- YZrPt6 in P4/mmm, #123: PBEsol formation energy from the elements -1.05 eV per atom
- Ti4ZnSiC2 in P-6m2, #187: PET-OMat-S (machine-learned potential) lowest optical phonon frequency at Γ (imaginary shown as negative) 90.40 1/cm
- Ru3Ag2Co7 in P3m1: r2SCAN electronic density of states near the Fermi level (within about 0.4 eV) 0.859 states/eV per atom, degree of spin polarisation around E_F -34.59 %, maximum site-projected spin moment 1.920 μ_B
- Sc2GaSb in Cmcm, #63, [001] axis strained uniaxially by -3.6%: WC electronic density of states near the Fermi level (within about 0.2 eV) 0.524 states/eV per atom
- ordered NiNbSi1.5Ge0.5 in P4mm, #99: WC formation energy from the elements -0.26 eV per atom
- RhPd8 in I4/mmm, #139, (001)-plane biaxial strain: +0.75%: PET-OMAD-S (machine-learned potential) strain energy 0.634 meV per atom, mean biaxial stress (tension positive) 0.928 GPa
- ZrMoWO8 in Cm, #8, [010] axis strained uniaxially by -1.5%: evGW0@PBEsol calculated lowest direct bandgap 4.993 eV
- Pb3CdTe4 in R-3m, -1.2% biaxial strain in the (0001) plane: r2SCAN direction-averaged hole mass m_h (harmonic mean) 0.258 m_e, strain energy 2.012 meV per atom, mean biaxial stress (tension positive) -0.814 GPa
- Pt2AuCu2Pd3 in C2/m, #12: r2SCAN minimum first-shell coordination distance d_min of Pd 2.721 angstrom, largest Pd–ligand distance in the first coordination shell 2.760 angstrom
- 1T-NbTe2: optB88-vdW electronic density of states near the Fermi level (within about 0.2 eV) 0.708 states/eV per atom, average Fermi velocity 3.998 10⁵ m/s
- zinc-blende MgTe, [111] axis strained uniaxially by -3%: PET-MAD-S 1.6 (machine-learned potential) strain energy 4.351 meV per atom, tension-positive uniaxial stress -1.359 GPa
- CoNb2O6 in C2/m: PET-OMat-S (machine-learned potential) mean atomic volume 12.8 A^3/atom; vs experiment: CoNb2O6 (Pbcn): volume = 11.32 Å³/atom (diffraction)
- Co4Pd5In in P4/mmm, #123: r2SCAN elastic stiffness c13 147.6 GPa, elastic stiffness c33 208.0 GPa, elastic stiffness c44 92.01 GPa, maximum site-projected spin moment 2.223 μ_B, Voigt-Reuss-Hill Poisson ratio ν_VRH 0.336, aggregate compressional wave velocity V_P 4.890 km/s
- WCrPt2 in Cmmm: SevenNet-l3i5 (machine-learned potential) (remark: not the ground state) lowest optical phonon frequency at Γ (imaginary shown as negative) 47.05 1/cm
- BaLaS2Br in P4/nmm: PET-MAD-S 1.6 (machine-learned potential) mean atomic volume 30.2 A^3/atom
- C7H10O5 in P1, #1: r2SCAN (remark: doubtful) conduction-band effective mass 4.85 m_e